Simulation summary

Compound; Symmetry; Case; Theory; Remark; Result; observed
TiIrPtAu; Pmmm, orthorhombic; -; DFT-HSE06; -; formation energy from the elements -0.63 eV/atom; -
AlB2N3; Imm2; +2% biaxial strain in the (010) plane; LAK; -; atomic volume 7.6 Å^3/atom; -
trigonal Se; -; -0.75% uniaxial strain along [1-100]; optB88-vdW; doubtful: it relaxed to a cell whose proportions differ from the given one's by over 8%; calculated direct band gap 0.668 eV; unstrained Se (P3221): smallest direct gap 1.95 eV (at an unstated temperature)
LaScGeO5; C2/c; -; DFT-r2SCAN; -; "mean high-frequency relative permittivity 3.859; long-wavelength refractive index n∞ averaged over polarisation directions 1.964"; -
AuPd2; I4/mmm, tetragonal; -; DFT-PBEsol; -; calculated band gap 0.00 eV; -
AgCu2InS4; I-42m, tetragonal; on the lattice of AgCu2GaS4; r2SCAN+D3(BJ); -; DOS within ~0.2 eV of EF 0.611 states/eV per atom; -
ZnRhF6; R-3, rhombohedral; +0.8% biaxial strain in the (0001) plane; DFT-r2SCAN; -; atomic volume 12.3 Å^3/atom; -
Ni3AgN; Pm-3m, cubic; -1.5% biaxial strain in the (001) plane; DFT-r2SCAN; -; atomic volume 10.7 Å^3/atom; -
SrSc2S4; I422; -; AM05; doubtful: it includes the strain energy of another functional's geometry; formation energy from the elements -1.70 eV/atom; -
anhydrite (CaSO4); -; -; DFT (LDA); doubtful: it includes the strain energy of another functional's geometry; formation energy from the elements -2.61 eV/atom; formation enthalpy -342.4 kcal/mol, or -2.475 eV/atom (anhydrite, 298 K)
ordered LaBr2I0.5Cl0.5; Amm2, orthorhombic; +2.4% shear strain between [010] and [100]; DFT-PBEsol; -; "softest optical mode frequency at q = 0 (negative if unstable) 49.31 cm⁻¹; mean high-frequency relative permittivity 4.419; long-wavelength refractive index n∞ averaged over polarisation directions 2.102"; -
VO; P-62m; -; BLYP; -; "DOS within ~0.2 eV of EF 0.963 states/eV per atom; near-EF spin polarization 55.00 %; largest on-site spin moment 0.860 μB"; -
BaIn2O4; I41/amd; -; DFT-PBEsol; -; atomic volume 16.0 Å^3/atom; BaIn2O4 (P21/c): volume 14.68 Å³/atom (diffraction)
BaTa2O6; C2/m, monoclinic; -; DFT-r2SCAN; -; "mass density 7.008 g/cc; mean NN distance 1.968 angstrom; lattice parameter along the a axis 9.927 angstrom; b 3.901 angstrom; c 7.872 angstrom; conventional-cell β 112.3 degrees"; BaTa2O6 (hexagonal, P6/mmm): density 7.65 g/cm³ (experimental density)
TiSSe; P-3m1; -; RPA@r2SCAN; -; formation energy from the elements -1.35 eV/atom; -
SnGeAs2; I-42d; -; MS1; -; formation energy from the elements 0.17 eV/atom; -
CaMgS2; P4/mmm; -; PBEsol+SOC; -; formation energy from the elements -1.78 eV/atom; -
Cs2CaO2; P-3m1, trigonal; -; DFT-r2SCAN; -; formation energy from the elements -1.84 eV/atom; -
K2NaInI4; P2/m; +0.75% uniaxial strain along [010]; r2SCAN+rVV10; -; "elastic strain energy 0.087 meV/atom; applied uniaxial stress (σ > 0 for tension) 0.092 GPa"; -
TiWSSe3; P3m1, trigonal; -; GFN1-xTB (tight binding); doubtful: it relaxed to a cell whose proportions differ from the given one's by over 8%; "elastic constant C33 84.90 GPa; elastic constant C44 0.96 GPa; νH 0.358"; -
ordered ReSTe0.75Se0.25; R3m, rhombohedral; -; vdW-DF3-opt1; -; atomic volume 20.7 Å^3/atom; -
Ca2P2O7; C2/m, monoclinic; -; DFT-r2SCAN; -; atomic volume 13.1 Å^3/atom; Ca2P2O7 (P41): volume 12.27 Å³/atom (diffraction)
Hf2ZrN; Cmmm, orthorhombic; +1.2% uniaxial strain along [010]; MACE-MPA-0 (machine-learned potential); -; atomic volume 17.7 Å^3/atom; -
ZnSnBr6; R-3, rhombohedral; -; DFT-r2SCAN; -; directionally averaged hole effective mass (harmonic mean) 0.650 m_0; -
ordered ZnS0.25Se0.25Te0.5; Amm2, orthorhombic; -; Stillinger-Weber (force field); -; atomic volume 24.9 Å^3/atom; -
BaAl2SiSe6; P1, triclinic; +2.4% biaxial strain in the (010) plane; DFT-HSE06; -; "distance from Ba to its farthest first-shell neighbor 4.119 angstrom; εzz (z normal to the (010) plane) -1.219 %"; -
Ge3S2Se; C2/c, monoclinic; -; DFT-HSE06; -; calculated band gap 0.17 eV; -
K3AlP2; Ibam; +0.8% biaxial strain in the (001) plane; DFT-r2SCAN; -; "elastic strain energy 0.534 meV/atom; mean in-plane stress σ∥ (positive = tensile) 0.365 GPa"; -
Ti2MnIr2CuGa2; P-4m2; -; DFT-PBEsol; -; softest optical mode frequency at q = 0 (negative if unstable) 93.90 cm⁻¹; -
K2ScInI4Br2; P-1, triclinic; on the lattice of Rb2ScInI4Br2; DFT (LDA); -; calculated direct band gap 1.778 eV; -
Zr3O; P6322; -; DFT-r2SCAN; -; DOS within ~0.2 eV of EF 0.634 states/eV per atom; -
BaPdPt2O6; Cmmm; -; DFT-r2SCAN; without LO-TO splitting; highest optical phonon frequency at Γ 675 cm⁻¹; -